Calculated properties

According to PBE, the (110) surface of orthorhombic titanium vanadium silicide TiVSi4 (space group F222, orthorhombic) (8.1 Å slab) has a WF of 4.13 eV.

At the MACE-MPA-0 (machine-learned potential) level, monoclinic zirconium vanadium selenide ZrVSe4 (space group Pc, monoclinic) (remark: without LO-TO splitting) shows a highest-frequency Γ mode without LO–TO splitting of 198 cm⁻¹.

According to SevenNet-0 (machine-learned potential), the (100) surface of tetragonal lanthanum copper germanide LaCu2Ge2 (space group I4/mmm, tetragonal) (4.2 Å slab) has a surface energy γ of 0.98 J/m2.

According to PBE, the (110) surface of tetragonal aluminum tantalate (space group I41md, tetragonal) (4.6 Å slab) has an electron affinity (EA) of 4.13 eV.

Experiment gives undoped TlPbI3 (Cmcm) a band gap of 2.25 eV (single crystal). At the LDA level, an In-on-Pb substitution in orthorhombic thallium lead iodide (space group Cmcm, orthorhombic) (1 of 6 replaced) shows a calculated maximum bandgap in the neighbourhood of the Fermi energy of 0.825 eV and a calculated electronic gap between occupied and empty levels of 0.000 eV.

According to r2SCAN+D3(BJ), alpha-platinum dioxide (space group P-3m1, trigonal) has a direction-averaged hole mass m_h (harmonic mean) of 2.328 m₀.

According to PET-MAD-S 1.6 (machine-learned potential), the (010) surface of orthorhombic Ge1 Si5 W3 (space group Imm2, orthorhombic) (14.6 Å slab) has a surface energy γ of 2.93 J/m2.

At the r²SCAN level, a sheet of monoclinic lead selenite (space group P21/m, monoclinic) (1-layer-thick film) shows an electron affinity (EA) of 2.03 eV.

At the AM05 level, the (100) surface of orthorhombic ordered Hf0.5Ti0.5Si (space group Pmn21, orthorhombic) (3.7 Å slab) (remark: doubtful: it includes the strain energy of another functional's geometry) shows a surface energy γ of 2.14 J/m2.

According to PBEsol, the (100) surface of orthorhombic Ge1 Ni1 Pt1 Si1 (space group Pmn21, orthorhombic) (5.2 Å slab) has a density of states within about 0.2 eV of the Fermi energy of 0.454 states/eV per atom.

At the PBEsol level, PtNi2Al3 (space group Cmmm) shows a V/N of 12.7 Å³ per atom.

According to RPBE+SOC, the (100) surface of orthorhombic titanium platinum silicide TiPtSi2 (space group Pmn21, orthorhombic) (8.1 Å slab) has a WF of 4.24 eV.

According to WC, a neutral Au interstitial in triclinic gold tin antimonide AuSn2Sb2 (space group P-1, triclinic) (30-atom supercell, referenced to the pure elements) (remark: doubtful: it includes the strain energy of another functional's geometry) has a defect formation energy of 1.17 eV.

At the PBE level, monoclinic ordered In0.4Ga0.4Al0.2Sb (space group Cm, monoclinic) shows an average distance d_avg from Sb to the 4 nearest atoms of 2.766 angstrom.

According to HSE06@PBE, trigonal ordered CdSe0.5Te0.5 (space group P3m1, trigonal) has a calculated band gap E_g of 0.83 eV.

According to vdW-DF-cx, O substituting for N (site 1 of 3) in Ti4AlN5 (space group R-3m) (20% O) has a density of states within about 0.4 eV of the Fermi energy of 0.339 states/eV per atom.

At the PBEsol level, monoclinic Ca1 Cd2 Mg2 O6 Zn1 (space group Cm, monoclinic) shows a Hill-averaged shear modulus G_H of 27.42 GPa, an E_Hill of 75.83 GPa, a highest Γ-point phonon frequency of the simulation cell of 576.3 cm⁻¹, an isotropic Poisson ratio (VRH) of 0.383, an isotropic aggregate V_P of 5.544 km s⁻¹ and a transverse elastic wave velocity in the polycrystal of 2.417 km s⁻¹.

At the PBE level, TiSiC2 (space group P63mc) shows a unit-cell edge length a of 3.237 angstrom, a unit-cell parameter c of 10.41 angstrom, a crystallographic density D_x of 3.515 g cm⁻³, a mean nearest-neighbour (NN) spacing of 1.925 angstrom and a shortest nearest-neighbor distance of 1.886 angstrom.

At the PBEsol level, LiTlGe (space group P63mc) shows a calculated band gap E_g of 0.00 eV.

According to r2SCAN+rVV10, rhombohedral Sb2 Se2 Te1 (space group R3m, rhombohedral) has a calculated maximum bandgap in the neighbourhood of the Fermi energy of 0.538 eV and a calculated electronic gap between occupied and empty levels of 0.538 eV.

At the EAM (force field) level, the (11-20) surface of rhombohedral Ni-Cu-Al compound NiCu2Al (space group R-3m, rhombohedral) (7.8 Å slab) shows a surface energy γ of 1.57 J/m2.

At the rev-vdW-DF2 level, TaWSe2Te2 (space group P3m1) (under +2% of biaxial strain in the (0001) plane) shows a unit-cell edge length a of 3.557 angstrom and a unit-cell parameter c of 13.42 angstrom.

At the PW91 level, a Ti-on-Hf substitution in HfOs2 Laves phase (1 of 12 replaced) (remark: doubtful: it includes the strain energy of another functional's geometry) shows a substitution energy of 0.57 eV.

According to r²SCAN, a Cl-on-O substitution (site 1 of 7) in monoclinic barium titanium oxide Ba2Ti6O13 (space group C2/m, monoclinic) (7.69% Cl doping) (remark: doubtful) has a density of states within about 0.4 eV of the Fermi energy of 0.268 states/eV per atom.

According to PET-MAD-S 1.6 (machine-learned potential), the (11-20) surface of WC-type niobium nitride (5.9 Å slab) has a surface energy γ of 3.23 J/m2.

According to PBEsol, rhombohedral tantalum niobium carbide Ta2Nb2C3 (space group R3m, rhombohedral) has a density of states within about 0.4 eV of the Fermi energy of 0.384 states/eV per atom.

According to r2SCAN+D3(BJ), a neutral Se-on-Pt antisite in trigonal Pt1 Se3 Te1 Zr1 (space group P3m1, trigonal) (24-atom supercell, referenced to the pure elements) has a defect formation energy of 1.89 eV.

According to PBE, the (11-20) surface of InGaAlAs3 (space group P3m1) (8.2 Å film) has an electron affinity (EA) of 3.85 eV.

According to PBEsol, the (001) surface of monoclinic Fe-Co compound FeCo3 (space group C2/c, monoclinic) (6.1 Å slab) has a density of states within about 0.2 eV of the Fermi energy of 0.993 states/eV per atom, a near-E_F spin polarization of -51.82 % and a largest local magnetic moment (spin contribution) of 2.704 Bohr magnetons.

As measured, undoped HgS (phase not stated) has a band gap of 2.0 eV (pigment vermilion). At the PBE0 level, a neutral Ar interstitial defect in wurtzite mercury sulfide (space group P63mc, hexagonal) (36-atom supercell) shows a calculated maximum bandgap in the neighbourhood of the Fermi energy of 1.440 eV and a calculated electronic gap between occupied and empty levels of 1.440 eV.

According to LDA, the (001) surface of rocksalt lithium chloride (space group Fm-3m, cubic) (5.1 Å slab) has an electron affinity (EA) of 1.46 eV.

At the PBE level, the (001) surface of monoclinic molybdenum cobalt sulfide Mo2CoS4 (space group C2/m, monoclinic) (16.1 Å slab) shows a density of states within about 0.2 eV of the Fermi energy of 0.600 states/eV per atom.